Simulation summary

| crystal | symmetry | case | functional | remark | result | experimental value |
|---|---|---|---|---|---|---|
| MgGa2SnN4 | Pm | - | HSE06 hybrid DFT | - | theoretical widest gap near the Fermi level 2.186 eV; theoretical gap between filled and empty levels 2.186 eV | - |
| strontium zirconium tin oxide Sr2ZrSnO6 | C2/m | neutral Zr_Sr, cell size N_atoms = 30 | HSE06 hybrid DFT | - | theoretical widest gap near the Fermi level 2.591 eV; theoretical gap between filled and empty levels 2.528 eV | - |
| ZrBrCl | - | neutral Cl_Br in a sheet, cell size N_atoms = 36 | DFT-LDA | - | theoretical widest gap near the Fermi level 1.054 eV; theoretical gap between filled and empty levels 1.054 eV | - |
| LuGe2TaO8 | I-4 | - | GGA-PBEsol | - | theoretical widest gap near the Fermi level 3.412 eV; theoretical gap between filled and empty levels 3.412 eV | - |
| ordered In0.75Al0.25N | P3m1 | Sn_In (site 1 of 6), sublattice concentration 1/18 | HSE06 hybrid DFT | - | theoretical widest gap near the Fermi level 0.709 eV; theoretical gap between filled and empty levels 0.000 eV | - |
| GaAl4P2As3 | Cm | Ge substituting for Al (site 3 of 4), 1 in 12 | GGA-PBEsol | - | theoretical widest gap near the Fermi level 1.175 eV; theoretical gap between filled and empty levels 0.000 eV | - |
| BaZrO3 | I4/mcm | Au substituting for Zr, 1 in 8 | HSE06 hybrid DFT | - | theoretical widest gap near the Fermi level 1.162 eV; theoretical gap between filled and empty levels 0.000 eV | undoped BaZrO3 (cubic perovskite, Pm-3m): band gap 5.3 eV |
| copper molybdenum selenide Cu2MoSe4 | I-42m | - | HSE06 hybrid DFT | - | theoretical widest gap near the Fermi level 1.534 eV; theoretical gap between filled and empty levels 1.534 eV | - |
| ordered ZnSn0.5Si0.5O3 | C2 | - | SCAN0 | - | theoretical widest gap near the Fermi level 4.822 eV; theoretical gap between filled and empty levels 4.822 eV | - |
| indium orthovanadate-V | - | As_O (2-fold site), sublattice concentration 1/16 | DD-r2SCANH | - | theoretical widest gap near the Fermi level 2.291 eV; theoretical gap between filled and empty levels 2.291 eV; net spin moment of the cell 1 μB; largest spin moment on one atom 0.853 μB | - |
| InGa5Se2S4 | Cm | - | HSE12 | - | theoretical widest gap near the Fermi level 2.350 eV; theoretical gap between filled and empty levels 2.350 eV | - |
| willemite (zinc orthosilicate) | - | Mg_Zn (site 1 of 2), sublattice concentration 1/12 | DD-RSH-CAM | - | theoretical widest gap near the Fermi level 7.326 eV; theoretical gap between filled and empty levels 7.326 eV | undoped Zn2SiO4 (willemite, R-3): band gap 5.4 eV |
| calcium tin selenide Ca2SnSe4 | Pbam | - | HLE17 | - | theoretical widest gap near the Fermi level 1.116 eV; theoretical gap between filled and empty levels 0.650 eV | - |
| trirutile magnesium ditantalate | - | - | EV93 | - | theoretical widest gap near the Fermi level 3.217 eV; theoretical gap between filled and empty levels 3.217 eV | optical gap 4.28 eV (at an unstated temperature, from the absorption edge in transmission, on a single crystal) |
| Cs3CoH6 | Fm-3m | neutral H vacancy, 30-atom cell | HSE06 hybrid DFT | - | theoretical widest gap near the Fermi level 2.519 eV; theoretical gap between filled and empty levels 2.519 eV; net spin moment of the cell 1 μB; largest spin moment on one atom 0.885 μB | - |
| Hg13Bi2Se9Te6 | P1 | well-separated dopants | HSE06 hybrid DFT | - | theoretical widest gap near the Fermi level 0.651 eV; theoretical gap between filled and empty levels 0.000 eV | - |
| Ga2Al3BN6 | R3 | Fe substituting for Ga (site 2 of 2), 1 in 8 | HSE06 hybrid DFT | - | theoretical widest gap near the Fermi level 3.426 eV; theoretical gap between filled and empty levels 3.426 eV; net spin moment of the cell 5 μB; largest spin moment on one atom 3.857 μB | - |
| Ti2TeSe6 | - | Sb_Te in a sheet, sublattice concentration 1/5 | HSE06 hybrid DFT | doubtful | theoretical widest gap near the Fermi level 0.558 eV; theoretical gap between filled and empty levels 0.000 eV | - |
| calcium tin oxide Ca6SnO8 | Fm-3m | P_O (6-fold site), sublattice concentration 1/16 | r2SCAN meta-GGA | - | theoretical widest gap near the Fermi level 2.166 eV; theoretical gap between filled and empty levels 0.000 eV | - |
| LuAlO3 (lutetium orthoaluminate) | Imma | neutral V_O (3-fold site), cell size N_atoms = 40 | r2SCAN+rVV10 | - | theoretical widest gap near the Fermi level 2.832 eV; theoretical gap between filled and empty levels 2.212 eV | - |
| Ruddlesden-Popper Ba2ZrO4 | I4/mmm | C substituting for O (next to 2 Zr), 1 in 20 | GGA-PBEsol | doubtful | theoretical widest gap near the Fermi level 1.052 eV | - |
| NbSeBr3 | P2/c | neutral Nb_i, cell size N_atoms = 40 | HSE06+D3(BJ) | - | theoretical widest gap near the Fermi level 0.955 eV; theoretical gap between filled and empty levels 0.955 eV; net spin moment of the cell 1 μB; largest spin moment on one atom 1.170 μB | - |
| HgMnF6 | R-3 | neutral Mn vacancy, 32-atom cell | HSE06 hybrid DFT | - | theoretical widest gap near the Fermi level 1.866 eV; theoretical gap between filled and empty levels 0.000 eV; net spin moment of the cell 7 μB; largest spin moment on one atom 2.853 μB | - |
| GeSiN2O | Pmm2 | neutral Ge vacancy, 40-atom cell | DD-r2SCANH | doubtful | theoretical widest gap near the Fermi level 3.837 eV | - |